Simulation summary

Formula & Space group & System & Method & Result & measured \\
\hline
molybdenum(VI) oxide (MoO$_{3}$) & P4/nmm, no. 129 & start: HSE06 & G0W0@HSE06 & minimum direct G0W0 band gap (HSE06 starting point) 1.01 eV; minimum direct gap minus fundamental gap (G0W0 on HSE06) 0.00 eV & MoO3 (orthorhombic alpha-MoO3, Pnma): smallest direct gap 3.2 eV (nanostructure, diffuse reflectance spectroscopy) \\
Ba$_{7}$O$_{2}$(O$_{2}$)$_{5}$ & I4/mmm, no. 139 & - & G0W0@HSE06 & minimum direct G0W0 band gap (HSE06 starting point) 4.24 eV; minimum direct gap minus fundamental gap (G0W0 on HSE06) 0.28 eV & - \\
K$_{4}$Ca$_{2}$As$_{2}$Te & I4/mmm, no. 139 & start: HSE06 & G0W0@HSE06 & minimum direct G0W0 band gap (HSE06 starting point) 2.96 eV; minimum direct gap minus fundamental gap (G0W0 on HSE06) 0.20 eV & - \\
Bi$_{4}$TaO$_{8}$Cl & P4/mmm, no. 123 & - & G0W0@HSE06 & minimum direct G0W0 band gap (HSE06 starting point) 3.27 eV; minimum direct gap minus fundamental gap (G0W0 on HSE06) 0.43 eV & - \\
KSi & I-43m & start: HSE06 & G0W0@HSE06 & minimum direct G0W0 band gap (HSE06 starting point) 2.61 eV; minimum direct gap minus fundamental gap (G0W0 on HSE06) 0.00 eV & - \\
indium(I) chloride (InCl) & Fm$\bar{3}$m, no. 225 & start: HSE06 & G0W0@HSE06 & minimum direct G0W0 band gap (HSE06 starting point) 2.84 eV; minimum direct gap minus fundamental gap (G0W0 on HSE06) 0.00 eV & - \\
Cs$_{2}$MgGe$_{4}$ & F$\bar{4}$3m, no. 216 & start: HSE06 & G0W0@HSE06 & minimum direct G0W0 band gap (HSE06 starting point) 2.00 eV; minimum direct gap minus fundamental gap (G0W0 on HSE06) 0.04 eV & - \\
Ba$_{8}$Bi$_{4}$H$_{2}$O & I4/mmm, no. 139 & - & G0W0@HSE06 & minimum direct G0W0 band gap (HSE06 starting point) 1.45 eV; minimum direct gap minus fundamental gap (G0W0 on HSE06) 0.00 eV & - \\
tetragonal barium carbide & I4/mmm, no. 139 & - & G0W0@HSE06 & minimum direct G0W0 band gap (HSE06 starting point) 4.99 eV; minimum direct gap minus fundamental gap (G0W0 on HSE06) 0.73 eV & - \\
rhodium vanadate (RhVO$_{4}$) & Cmm2, no. 35 & start: HSE06 & G0W0@HSE06 & minimum direct G0W0 band gap (HSE06 starting point) 1.08 eV & - \\
K$_{3}$SeS$_{2}$ & Immm, no. 71 & start: HSE06 & G0W0@HSE06 & minimum direct G0W0 band gap (HSE06 starting point) 4.17 eV; minimum direct gap minus fundamental gap (G0W0 on HSE06) 0.05 eV & - \\
ordered Rb$_{1.5}$K$_{0.5}$S & P4$_{2}$/mcm, no. 132 & start: HSE06 & G0W0@HSE06 & minimum direct G0W0 band gap (HSE06 starting point) 4.22 eV; minimum direct gap minus fundamental gap (G0W0 on HSE06) 0.00 eV & - \\
Li$_{6}$NI$_{3}$ & I4/m, no. 87 & - & G0W0@HSE06 & minimum direct G0W0 band gap (HSE06 starting point) 4.67 eV; minimum direct gap minus fundamental gap (G0W0 on HSE06) 0.14 eV & - \\
AlGeS & R$\bar{3}$m, no. 166 & start: HSE06 & G0W0@HSE06 & minimum direct G0W0 band gap (HSE06 starting point) 1.66 eV; minimum direct gap minus fundamental gap (G0W0 on HSE06) 0.17 eV & - \\
Ba$_{2}$C$_{2}$S & P4/nmm, no. 129 & start: HSE06 & G0W0@HSE06 & minimum direct G0W0 band gap (HSE06 starting point) 4.09 eV; minimum direct gap minus fundamental gap (G0W0 on HSE06) 0.25 eV & - \\
Ba2O(O2) & P4/mmm & - & G0W0@HSE06 & minimum direct G0W0 band gap (HSE06 starting point) 3.77 eV; minimum direct gap minus fundamental gap (G0W0 on HSE06) 0.31 eV & - \\